In experiments on TiB2 (P6/mmm), the formation enthalpy is -70 kcal/mol (hexagonal). Calculations on AlB2-type titanium diboride with DFT-r2SCAN yield a heat of formation of -1.10 eV per atom.
With DFT-r2SCAN, we obtain for trigonal Ga₃P₂As (P3m1, no. 156) (uniaxially strained by +2.25% along [0001], zero transverse strain) a theoretical E_g of 1.54 eV.
When SrRuO3 (Pnma) at ambient pressure is measured, the ordered moment is 1.4 μB (for Ru, neutron powder diffraction). With DFT-PBEsol, we obtain for cubic perovskite SRO (7.5 GPa) a density of states within about 0.2 eV of the Fermi energy of 0.602 states/eV per atom, a spin polarization near the Fermi level of 8.87 % and a largest on-site spin moment of 0.872 Bohr magnetons.
Calculations on tetragonal Hf₂ZrNbO₈ (P4̄m2, no. 115) (+0.75% strain applied along the [110] axis) with DFT-PBE (remark: doubtful: the average over energy may be far from the value at the Fermi level itself, and can even change the other way) yield a density of states within about 0.4 eV of the Fermi energy of 0.261 states/eV per atom.
With DFT-r2SCAN, we obtain for Cs2FeGaS4 (C2) (+3% biaxial strain in the (001) plane, other dimensions held) a largest on-site spin moment of 3.643 Bohr magnetons.
Calculations on rhombohedral HfZrTi₂N₄ (R3m, no. 160) ((0001) in-plane biaxial strain of +3%) with PET-OMAD-S (machine-learned potential) yield a volume of 10.8 Å³/atom.
Calculations on rhombohedral Zn₂SnSiO₆ (R3, no. 146) with DFT-PBE yield a heat of formation of -1.78 eV per atom.
With PBEsol+U, we obtain for cubic La₂RuAlO₆ (Fm3̄m, no. 225) a volume of 11.3 Å³/atom.